Computed values

fluorite-type AuIn2
functional: PET-MAD-S 1.6 (machine-learned potential)
volume: 23.7 Å³/atom
lab value: volume = 22.91 Å³/atom (diffraction)

Tm2Ru3Fe12Co2 (space group R-3m)
functional: GGA-PBE
volume: 13.6 Å³/atom

LaAsP2 (space group C2/m)
functional: r²SCAN
volume: 21.5 Å³/atom

Ca2SnO4 (space group Pbam), -0.5% uniaxial strain along [001]
functional: PBE+D3
volume: 13.3 Å³/atom
lab value: unstrained Ca2SnO4 (Pbam): volume = 13.02 Å³/atom (diffraction)

La (space group Fm-3m), under 8 GPa pressure
functional: rSCAN
volume: 28.8 Å³/atom
lab value: La (P63/mmc) at ambient pressure: volume = 37.42 Å³/atom (diffraction)

ordered Al3Si0.5Ge0.5 (space group P-6m2), [1-100] axis strained uniaxially by +3%
functional: GGA-PBE
volume: 16.8 Å³/atom

CaCdPF (space group P4/nmm)
functional: optB88-vdW
volume: 18.6 Å³/atom

WSeTe (space group P-6m2)
functional: rev-vdW-DF2
volume: 23.6 Å³/atom